As measured, Li2AgAl (F-43m) has a volume of 16.00 Å³/atom (diffraction). PET-MAD-S 1.6 (machine-learned potential) gives Li2AgAl [F-43m] a V/N of 15 Å³ per atom.

rev-vdW-DF2 gives ordered W0.5Mo0.5BiBr [P-6m2] a V/N of 24 Å³ per atom.

PBEsol predicts that Pd3In2PCl [R3m] (P = 2.5 GPa) has a V/N of 18 Å³ per atom.

SevenNet-0 (machine-learned potential) gives intermetallic Ni2Cu5 [R-3m] ((0001) biaxial strain, ε = +2.4%) a V/N of 12 Å³ per atom.

PBE gives the calcium scandium niobium oxide Ca2ScNbO6 [P4/mmm] a V/N of 13 Å³ per atom.

SevenNet-l3i5 (machine-learned potential) gives the ruthenium vanadium oxide RuVO4 [P-421m] (remark: doubtful: it relaxed to a cell whose proportions differ from the given one's by over 8%) a V/N of 11 Å³ per atom.

GFN1-xTB (tight binding) gives the indium gallium phosphide InGa5P6 [Cm] a V/N of 23 Å³ per atom.

GFN1-xTB (tight binding) predicts that ordered W0.5Mo0.5S1.5Se0.5 [P3m1] ((0001) biaxial strain, ε = -1.2%) (remark: doubtful: it relaxed to a cell whose proportions differ from the given one's by over 8%) has a V/N of 17 Å³ per atom.

Experiment gives unstrained C (Fd-3m) a volume of 5.67 Å³/atom (313 K, diffraction). r2SCAN predicts that cubic diamond (C) ([001] axis strained uniaxially by +3%) has a V/N of 6 Å³ per atom.

r2SCAN gives TiRuCN [R3m] a V/N of 10 Å³ per atom.

PBEsol gives the barium lead sulfide BaPbS2 [R-3m] ([11-20] axis strained uniaxially by -2%) a V/N of 29 Å³ per atom.

When Ir2P (Fm-3m) is measured, the volume is 14.19 Å³/atom (diffraction). LDA predicts that antifluorite Ir2P has a V/N of 14 Å³ per atom.

rev-vdW-DF2 gives the cadmium tin oxide CdSn3O4 [P4mm] a V/N of 18 Å³ per atom.

PBE predicts that Li2TaNbO6 [R-3] has a V/N of 11 Å³ per atom.

SevenNet-l3i5+D3(BJ) (machine-learned potential) predicts that ordered In0.5Ga0.5S0.5Se0.5 [Pm] ([100] axis strained uniaxially by +1.5%) has a V/N of 26 Å³ per atom.

PBEsol gives intermetallic TaCoAl2 [Fmmm] ([010] axis strained uniaxially by +0.8%) a V/N of 14 Å³ per atom.

SevenNet-l3i5+D3(BJ) (machine-learned potential) gives HfMoO5 [Pmn21] a V/N of 15 Å³ per atom.

PBEsol predicts that CuAsF4 [Cmmm] (P = 6 GPa) has a V/N of 12 Å³ per atom.

r2SCAN predicts that CsHgAs3O6 [R3] (remark: doubtful) has a V/N of 20 Å³ per atom.

PBEsol predicts that GeSc2SeTe3 [Imm2] has a V/N of 27 Å³ per atom.

Experimentally, InN (P63mc) has a volume of 15.39 Å³/atom (diffraction). PBE+D3 predicts that the indium nitride InN has a V/N of 16 Å³ per atom.

PBEsol gives CaHfLi2Sn4 [P4/mmm] a V/N of 22 Å³ per atom.

r2SCAN predicts that the lanthanum yttrium scandium oxide La2Y2Sc2O9 [P3m1] has a V/N of 14 Å³ per atom.

PET-MAD-S 1.6 (machine-learned potential) predicts that ordered WVGe1.5Si2.5 [Pm] has a V/N of 14 Å³ per atom.

PBE gives SnSi6C7 [I-4m2] (-1% biaxial strain in the (001) plane) a V/N of 11 Å³ per atom.

PBE gives the strontium cobalt platinum arsenide SrCoPt3As6 [C2/c] a V/N of 19 Å³ per atom.

PBEsol gives the hafnium niobium titanium oxide HfNbTi2O8 [P422] ((100) biaxial strain, ε = -0.8%) (remark: doubtful: the cells may differ in a second way, such as a distortion that only some of them made, so their differences needn't come from the stated change) a V/N of 10 Å³ per atom.

PET-OMat-S (machine-learned potential) predicts that Na2Al2SiAs [P4mm] has a V/N of 22 Å³ per atom.

When SbO2 (Pna21) is measured, the volume is 12.83 Å³/atom (diffraction). SevenNet-0 (machine-learned potential) predicts that SbO2 [I41/amd] has a V/N of 16 Å³ per atom.

PBE gives the magnesium lead selenide MgPbSe2 [R-3m] a V/N of 25 Å³ per atom.

PET-OMat-S+D3(BJ) (machine-learned potential) predicts that B2NP [Amm2] (P = 2 GPa) has a V/N of 11 Å³ per atom.

PBEsol predicts that In3Al4P3As4 [R3m] (P = 1.5 GPa) has a V/N of 23 Å³ per atom.